compound, space group, case, functional, remark, computed electronic band gap [eV], experiment
Zn7P, Fm-3m, -, HSE06, -, 0.00, -
ZnGa2SiAs4, I-42m, +2% biaxial strain in the (100) plane, HISS, -, 1.85, -
CoIr3Sb4Te4, R3, -1.2% biaxial strain in the (0001) plane, HSE03, -, 0.94, -
Rh2AgIn, P4/mmm, on the lattice of Rh2ZnIn, HSE06, -, 0.00, -
Fr2AgBiCl6, Fm-3m, -, HSE06, -, 2.88, -
Mg2SiO4, P-3m1, -, HSE12, -, 7.20, Mg2SiO4 (Pnma): optical gap 8.4 eV (optical absorption and reflectivity)
Cr3FeAl4, P4/mmm, -, AM05, not the ground state, 0.00, -
YScPtPd, F-43m, -, HSE06, -, 0.00, -
anti-ReO3 Cu3N, -, "+2.25% biaxial strain in the (001) plane, other dimensions held", HSE06, -, 1.13, "unstrained Cu3N (anti-ReO3, Pm-3m): optical gap 1.92 eV (UV-vis absorption)"
Cd2SnZn2Te5, Imm2, -, PBEsol+SOC, -, 0.74, -
KBaBi, F-43m, -, TASK, -, 2.39, -
B4P2AsSb, R3m, -, HSE06, -, 0.89, -